Benchmark for perite (PbBiO2Cl)

### Band gap
| source | value | notes |
|---|---|---|
| rev-vdW-DF2 | 2.05 eV | calculated |
| r2SCAN | 2.57 eV | calculated |
| HSE06+D3 | 2.98 eV | calculated |
| PBE0@PBE | 3.57 eV | calculated |
| an optimally tuned hybrid with spin-orbit coupling, on the r2SCAN structure | 3.15 eV | calculated |
| r2SCAN+rVV10 | 2.46 eV | calculated |
| HSEsol | 2.98 eV | calculated |
| B3LYP, on the r2SCAN structure | 3.57 eV | calculated |
| SCAN | 2.35 eV | calculated |
| DD-r2SCANH with spin-orbit coupling | 3.44 eV | calculated |
| PBE0 | 3.83 eV | calculated |
| PBE+D3 | 2.03 eV | calculated |
| G0W0 with spin-orbit coupling | 3.17 eV | calculated |
| HSE06 | 3.08 eV | calculated |
| measured | 2.45 eV | optical gap, at an unstated temperature, by diffuse reflectance, on a powder |

### Volume
| source | value | notes |
|---|---|---|
| LDA | 18.39 Å³/atom | calculated |
| optB86b-vdW | 19.6 Å³/atom | calculated |
| HSE06+D3 | 18.74 Å³/atom | calculated |
| r2SCAN+D4 | 19.45 Å³/atom | calculated |
| HSE06 | 19.87 Å³/atom | calculated |
| MS2 | 19.35 Å³/atom | calculated |
| RPBE | 21.88 Å³/atom | calculated |
| PBE+D3 | 19.59 Å³/atom | calculated |
| r2SCAN+D3 | 19.34 Å³/atom | calculated |
| PBE0 | 19.82 Å³/atom | calculated |
| PBEsol | 19.16 Å³/atom | calculated |
| PBE | 20.55 Å³/atom | calculated |
| vdW-DF-cx | 19.26 Å³/atom | calculated |
| r2SCAN | 19.74 Å³/atom | calculated |
| measured | 19.49 Å³/atom | diffraction |

### Density
| source | value | notes |
|---|---|---|
| PBEsol | 8.355 g/cm³ | calculated |
| LDA | 8.732 g/cm³ | calculated |
| HSE06+D3 | 8.57 g/cm³ | calculated |
| r2SCAN+rVV10 | 8.34 g/cm³ | calculated |
| r2SCAN | 8.13 g/cm³ | calculated |
| HSE06 | 8.08 g/cm³ | calculated |
| PBE | 7.81 g/cm³ | calculated |
| measured | 8.24 g/cm³ | perite, X-ray cell |